DFT results

## BST50 [Pmm2, orthorhombic], uniaxial ε_[001] = +2.4%, ε⊥ = 0
SCAN results
mean electron mass: 0.76 m_e

## Rb3Co2Ta3O12 [P-62m, hexagonal]
PBE+U results
largest spin moment on one atom: 2.860 μB

## ZrSn3Te8 [R-3m, rhombohedral]
PBEsol results
elastic constant C33: 35.87 GPa
elastic constant C44: 6.59 GPa

## Ga2AlAs3 [Imm2, orthorhombic], +2% biaxial strain parallel to (001)
SevenNet-l3i5 (machine-learned potential) results
lowest optical phonon at the zone centre (negative if imaginary): 85.41 cm⁻¹

## TbTe2 [P4/nmm], +2.25% biaxial strain in the (001) plane, other dimensions held
PBEsol results
net moment: 1.95 μB/atom

## InGaAl2Sb4 [Pm, monoclinic]
PBEsol results
volume: 30.4 Å³/atom

## LiPbSi [P63/mmc, hexagonal], using the LiPbGe cell parameters
r²SCAN results
remark: doubtful
density of states within about 0.2 eV of the Fermi level: 0.395 states/eV per atom

## rocksalt barium sulphide
r²SCAN results
volume: 33.2 Å³/atom
experiment: volume 32.58 Å³/atom (diffraction)